First-principles data

| formula | space group | case | method | result | measured |
|---|---|---|---|---|---|
| TiPdSi4 (titanium palladium silicide) | Amm2 | - | DFT-LDA | D(E) averaged from about 0.2 eV below to about 0.2 eV above E_F 0.608 states/eV per atom | - |
| YScCl6 | R3 | - | r²SCAN | calculated band gap E_g 4.4 eV | - |
| moissanite-6H (SiC) | - | - | non-SCC DFTB (tight binding) | cell volume per atom 11 Å³ per atom | volume = 10.36 Å³/atom (6-layer polytype, diffraction) |
| HfPtS4 (hafnium platinum sulfide) | P2/m | (100) in-plane biaxial strain of +1.2% | rev-vdW-DF2 | calculated band gap E_g 0.6 eV | - |
| Li2S (lithium sulfide) | Fm-3m | - | PET-OMat-S (machine-learned potential) | cell volume per atom 15 Å³ per atom | volume = 15.62 Å³/atom (diffraction) |
| NbWMo2S8 (niobium tungsten molybdenum sulfide) | Cm | uniaxially strained by +1.2% along [010] | GFN1-xTB (tight binding) | strain-induced change in total energy 1.070 meV atom⁻¹; longitudinal stress in uniaxial tension (+) or compression (−) 1.682 GPa | - |
| Ta2RuFe intermetallic | P4/mmm | lattice fixed to that of V2RuFe | DFT-LDA | D(E) averaged from about 0.2 eV below to about 0.2 eV above E_F 0.934 states/eV per atom; mean carrier speed at the Fermi energy 3.540 10⁵ m/s; spin polarization near the Fermi level 21.21 %; largest local magnetic moment (spin contribution) 0.851 μ_B | - |
| Cs2PtBr3F3 | Fmm2 | - | PET-MAD-S 1.6 (machine-learned potential) | cell volume per atom 29 Å³ per atom | - |
| WC-type MoN | - | - | GGA-PBEsol | unit-cell parameter a 2.846 Å; c 2.827 Å; mass per unit volume 9.208 g/cm^3; ⟨d_NN⟩ 2.167 Å; distance from nitrogen to the closest atom in its first coordination shell 2.167 Å; maximum first-shell bond length around nitrogen 2.167 Å | a = 2.87, c = 2.81 Å (Bh); MoN (hexagonal): density = 9.2 g/cm³ (298 K) |
| Fe13Sn3 intermetallic | Pm-3m | pressure: 10 GPa | GGA-PBEsol | cell volume per atom 12 Å³ per atom | - |
| Si2C3 | Imma | - | GGA-PBEsol | unit-cell parameter a 2.578 Å; lattice parameter b 2.945 Å; c 24.45 Å; mass per unit volume 3.300 g/cm^3; ⟨d_NN⟩ 1.685 Å; distance from carbon to the closest atom in its first coordination shell 1.533 Å | - |
| rock-salt TaC | Fm-3m | - | GGA-PBE | C44 181.1 GPa; Poisson's ratio (Voigt–Reuss–Hill average) 0.226; longitudinal wave velocity of the polycrystalline aggregate 6.620 km s⁻¹; polycrystalline shear wave velocity 3.939 km s⁻¹; Debye temperature from elastic wave velocities 580.1 K | C44 = 153 GPa (B1, single crystal, ultrasonics), Poisson's ratio = 0.24 (face centered cubic), Debye temperature = 572 K (NaCl type, from elastic constants) |